Calculated properties

[PBEsol] YNb17C9 in R3m: density of electronic states g(E) within roughly 0.4 eV on either side of the Fermi level = 0.561 states/eV per atom
[r2SCAN+D3(BJ)] Zn₆Mg₆Ca in P6/mmm, #191, neutral Ca on the Zn site (Ca(Zn)), calculated in a cell of 39 atoms: density of electronic states g(E) within roughly 0.4 eV on either side of the Fermi level = 0.313 states/eV per atom
[PBEsol] InNi₈Sc₃ in P3m1, #156, neutral Sc vacancy defect (Vac(Sc)) (next to 12 Ni and 4 Sc), calculated in a cell of 36 atoms: density of electronic states g(E) within roughly 0.4 eV on either side of the Fermi level = 0.936 states/eV per atom
[HISS] RhIn5 in I4/mcm: density of electronic states g(E) within roughly 0.4 eV on either side of the Fermi level = 0.348 states/eV per atom
[HSE06] Fe₂B (diiron boride) in I4/mcm, #140: density of electronic states g(E) within roughly 0.4 eV on either side of the Fermi level = 0.306 states/eV per atom, spin polarization near E_F = -20.80 %, maximum local spin moment = 2.937 μB [expt.: ordered moment = 1.9 μB (tetragonal CuAl2-type, for Fe)]
[AM05] InPd₁₄Zr in P4/mmm, #123: density of electronic states g(E) within roughly 0.4 eV on either side of the Fermi level = 1.097 states/eV per atom
[r2SCAN] SrRh2SiAs in I4mm, neutral H interstitial, 25-atom cell: density of electronic states g(E) within roughly 0.4 eV on either side of the Fermi level = 0.505 states/eV per atom
[PBEsol] Co₂FeF₆ in P-31m, #162, Cu substituting for Co (Cu(Co)), site fraction 1/6: density of electronic states g(E) within roughly 0.4 eV on either side of the Fermi level = 0.905 states/eV per atom, spin polarization near E_F = -4.07 %, net spin magnetisation per cell = 0.324 μB, maximum local spin moment = 3.688 μB
[PBEsol] Bi₂SmO₄Br in P4/mmm, #123: density of electronic states g(E) within roughly 0.4 eV on either side of the Fermi level = 0.693 states/eV per atom, spin polarization near E_F = 99.38 %, maximum local spin moment = 4.971 μB
[HSE06] TaTi₂HfN₄ in P3m1, #156, Zr substituting for Ta (Zr(Ta)) (site 1 of 2), 25% Zr-doped: density of electronic states g(E) within roughly 0.4 eV on either side of the Fermi level = 0.275 states/eV per atom
[HISS] MoTiHfSi₆ in P2, #3, Ag substituting for Ti (Ag(Ti)), site fraction 1/4: density of electronic states g(E) within roughly 0.4 eV on either side of the Fermi level = 0.228 states/eV per atom
[r2SCAN+D3(BJ)] Pd₂Te₂SeS, Br substituting for Se (Br(Se)) in a sheet, site fraction 1/4: density of electronic states g(E) within roughly 0.4 eV on either side of the Fermi level = 0.426 states/eV per atom
[r2SCAN+rVV10] ZrWMo2S8 in P-6m2: density of electronic states g(E) within roughly 0.4 eV on either side of the Fermi level = 0.137 states/eV per atom
[r2SCAN] Ag₄Sr₂SbAs₃ in C222, #21, P substituting for As (P(As)) (8-fold site), site fraction 1/9: density of electronic states g(E) within roughly 0.4 eV on either side of the Fermi level = 0.240 states/eV per atom
[vdW-DF-C09] BaCaPt2Ga2 in C2/m: density of electronic states g(E) within roughly 0.4 eV on either side of the Fermi level = 0.565 states/eV per atom
[AM05] Pd₃Te₄ in I4₁/amd, #141, Ni substituting for Pd (Ni(Pd)) (4-fold site), site fraction 1/12: density of electronic states g(E) within roughly 0.4 eV on either side of the Fermi level = 0.584 states/eV per atom
[r2SCAN+D3(BJ)-ATM] Sc₃Y₃MgSe₈ in R-3m, #166, neutral interstitial Sc (Scᵢ), calculated in a cell of 30 atoms: density of electronic states g(E) within roughly 0.4 eV on either side of the Fermi level = 0.438 states/eV per atom
[HSE06] Ca2Pt3CuAl4 in C222, Ni substituting for Al (site 1 of 3), 1 in 12: density of electronic states g(E) within roughly 0.4 eV on either side of the Fermi level = 0.367 states/eV per atom
[r2SCAN] ZrTiCu in P4/nmm, Ag substituting for Ti, 1 in 8: density of electronic states g(E) within roughly 0.4 eV on either side of the Fermi level = 0.883 states/eV per atom
[rVV10] TiMoS2Se2 in P3m1, neutral Mo vacancy, 24-atom cell (remark: doubtful: the cell, or its vacuum, may be too small for this result): density of electronic states g(E) within roughly 0.4 eV on either side of the Fermi level = 0.524 states/eV per atom
[HSE06+D3(BJ)] TaW3S5Se3 in P1, neutral S vacancy (site 2 of 5), 24-atom cell (remark: doubtful: the average over energy may be far from the value at the Fermi level itself, and can even change the other way): density of electronic states g(E) within roughly 0.4 eV on either side of the Fermi level = 0.089 states/eV per atom
[PBEsol] Fe7PtNi6 in P4/mmm: density of electronic states g(E) within roughly 0.4 eV on either side of the Fermi level = 0.810 states/eV per atom, spin polarization near E_F = -34.41 %, G_Hill = 104.3 GPa, polycrystalline Young's modulus (Hill) = 269.5 GPa, second-order elastic constant C11 = 408.4 GPa, second-order elastic constant C12 = 69.85 GPa
[HSE06] Mg3Sc9O2 in P-3m1, Cu substituting for Mg (site 2 of 2), 1 in 6: density of electronic states g(E) within roughly 0.4 eV on either side of the Fermi level = 0.623 states/eV per atom
[PBEsol] Si₅C in Cmc2₁, #36: density of electronic states g(E) within roughly 0.4 eV on either side of the Fermi level = 0.110 states/eV per atom